In2GaAlN4 (P3m1), +0.5% (11-20) biaxial strain / HSE06@PBE / calculated smallest valence-to-conduction band gap at the same k-point 1.468 eV
Ni3Au (Cmmm), lattice fixed to that of Ni3Cu / LDA / near-Fermi-level density of states (DOS, window half-width ≈ 0.2 eV) 1.331 states/eV per atom / mean Fermi speed 2.786 10⁵ m/s / spin polarisation near the Fermi level -35.98 % / highest spin moment of any atom 0.396 μ_B
Cd2Zn2S3Se (R3m) / SevenNet-0+D3(BJ) (machine-learned potential) / elastic constant C44 13.20 GPa / Poisson's ratio (Voigt–Reuss–Hill average) 0.375 / longitudinal wave velocity of the polycrystalline aggregate 4.248 km s⁻¹ / transverse wave speed c_T in a polycrystalline solid 1.900 km s⁻¹ / θ_D^el 224.5 K
rhombohedral germanium(II) selenide / HSE06@PBE (remark: doubtful: the step to a band edge, which was taken from another method's bands, may not hold here) / calculated VBM–CBM gap 0.24 eV [experiment: GeSe (Pnma): band gap = 1.2 eV (optical)]
NbWAsP3 (Cm) / PBEsol / bulk modulus B 172 GPa
NaCuS (P4/nmm), +1% (001) biaxial strain / HSE06 / calculated smallest valence-to-conduction band gap at the same k-point 1.643 eV
ZrSiO4 (zirconium(IV) silicate) (Cmmm), lattice fixed to that of TiSiO4 / PBE (remark: doubtful) / average high-frequency dielectric constant 4.506 [experiment: unstrained ZrSiO4 (phase not stated): electronic permittivity = 3.8 (from refractive index squared)]
rock-salt MgSe (Fm-3m) / PET-OMAD-S (machine-learned potential) / V/N 20.2 Å^3/atom
SrBaTi2O6 (P4/mmm), -1% (001) biaxial strain / PBEsol (remark: doubtful) / hole effective mass (harmonic mean over directions) 1.123 mₑ
MnHg2Te3 (Cm) / PBE / V/N 35.3 Å^3/atom
Ag3PS4 (silver orthothiophosphate) (Pmn2_1), under biaxial strain of +3.6% in the (001) plane, other dimensions fixed / PBEsol / calculated smallest valence-to-conduction band gap at the same k-point 0.851 eV [experiment: unstrained Ag3PS4 (Pmn21): band gap = 2.43 eV (powder, diffuse reflectance)]
InScO3 (R3c) / PBEsol / V/N 12.2 Å^3/atom
Ca2TiVO6 (P4/mmm), under an applied pressure of 6 GPa / PBEsol / V/N 10.7 Å^3/atom
NaCl-type caesium fluoride / GW (G0W0 from PBE) / calculated smallest valence-to-conduction band gap at the same k-point 8.543 eV
Mo2NbCN2 (P3m1), lattice fixed to that of Ta2NbCN2 / PBE / average nearest-neighbour interatomic distance 2.222 Å / average distance from the Mo site to its 6 nearest neighbors 2.221 Å
MgH2MoO5 (P-1) / PBE0@PBE / calculated VBM–CBM gap 6.58 eV
HfTiNbN3 (I4mm), +1.5% (110) biaxial strain / PBEsol / a-axis length 3.107 Å / c-axis length 13.37 Å / volumetric mass density 9.298 g/cm³ / average nearest-neighbour interatomic distance 2.140 Å / shortest Ti–neighbor distance in the first coordination shell 2.125 Å / first-shell Ti bond distance (max.) 2.340 Å
Ni2AlAs (Pmc2_1), -3% (010) biaxial strain / PBE / V/N 13.3 Å^3/atom
AlNbC2 (P-6) / PET-OMat-S (machine-learned potential) (remark: without LO-TO splitting) / highest phonon wavenumber at q = 0 (without LO–TO splitting) 654 1/cm
BaTiO3 (barium titanium oxide) (Amm2), under biaxial strain of +1.5% in the (010) plane, other dimensions fixed / LDA / electron effective mass m* 0.75 mₑ [experiment: unstrained BaTiO3 (phase not stated): electron mass = 10 m_e (smallest effective mass, slightly oxygen-deficient)]
Li2CoCl4 (Cmmm) / PBE / a-axis length 7.313 Å / b-axis lattice constant 10.26 Å / c-axis length 3.632 Å / volumetric mass density 2.617 g/cm³ / average nearest-neighbour interatomic distance 2.482 Å / shortest Co–neighbor distance in the first coordination shell 2.444 Å [experiment: a = 7.139, b = 10.19, c = 3.594 Å (low temperature orthorhombic, 3.5 K, neutron powder diffraction, on the paper's own axes)]
BAlNAs (Pmc2_1) / r2SCAN+D3(BJ) / electron effective mass m* 0.29 mₑ
Cd2BeSe3 (P3m1) / PET-OMAD-S (machine-learned potential) (remark: without LO-TO splitting) / highest phonon wavenumber at q = 0 (without LO–TO splitting) 517 1/cm
WMoO6 (P21), +1% uniaxial strain along [100] / PBE / calculated VBM–CBM gap 1.16 eV